* celestine (SrSO4), at the r2SCAN geometry: r²SCAN with independent particles and G0W0's gap, at long wavelengths real part of the refractive index 1.60, birefringence 0.0177; vs experimental value: refractive index 1.63 (celestite, at 589 nm), size of the birefringence 0.009 (celestine, at 589 nm, gamma minus alpha)
* chalcopyrite CuAlS2 in I-42d: r²SCAN0 bulk modulus K 85 GPa; vs experimental value: bulk modulus 94 GPa (chalcopyrite)
* zinc-blende HgSe in F-43m: OFR2 elastic modulus C33 60.0 GPa, elastic modulus C44 20.4 GPa, elastic modulus C66 20.4 GPa; vs experimental value: C44 22.7 GPa (ultrasonic wave velocities)
* scheelite-type PbWO4: GGA-PBEsol cell volume per atom 15 A^3/atom; vs experimental value: volume 15.28 Å³/atom (diffraction)
* α-B6O: HSE calculated direct gap E_g^dir 2.84 eV
* La2O2Te in I4/mmm, at the r2SCAN geometry: QSGW with the vertex calculated electronic band gap 3.3 eV
* V2AlC MAX phase in P63/mmc: DFT-LDA longitudinal velocity of sound 8.72 km s⁻¹, shear-wave speed 5.36 km s⁻¹, T_D 781 K; vs experimental value: longitudinal speed of sound 7.989 km/s (polycrystal, ultrasonic speeds of sound), transverse speed of sound 4.913 km/s (polycrystal, ultrasonic speeds of sound), Debye temperature 696 K (211 MAX phase, from elastic constants)
* Bi4Si3O12 in I-43d: PBE+D3 calculated electronic band gap 4.0 eV; vs experimental value: optical gap 4.35 eV (single crystal, transmission cut-off wavelength)
* BaSnS2 in P2_1/c, geometry from r2SCAN plus rVV10 nonlocal correlation: HSE calculated direct gap E_g^dir 2.55 eV; vs experimental value: band gap 2.4 eV (monoclinic)
* Mn5Si3-type Y5Si3: PBE+D3 a-axis lattice constant 8.373 Å, c-axis lattice parameter 6.280 Å; vs experimental value: a = 8.403, c = 6.303 Å
* perovskite YFeO3: RPBE low-frequency dielectric constant 57
* Ruddlesden-Popper Sr2TiO4: B3LYP calculated direct gap E_g^dir 4.01 eV
* cotunnite-type SnCl2: r²SCAN+D4 cell volume per atom 27 A^3/atom; vs experimental value: volume 26.49 Å³/atom (diffraction)
* rock-salt AgCl in Fm-3m, on the r2SCAN structure: r²SCAN with independent particles and r²SCAN's gap optical permittivity ε_opt 4.69; vs experimental value: electronic permittivity 4.04 (NaCl type)
* W10O29 in P2/m: r²SCAN+rVV10 cell volume per atom 14 A^3/atom; vs experimental value: volume 13.67 Å³/atom (diffraction)
* green phase BaTm2CuO5: PBE0 (remark: 4f moments left out) Cu spin magnetic moment m_s 0.71 μ_B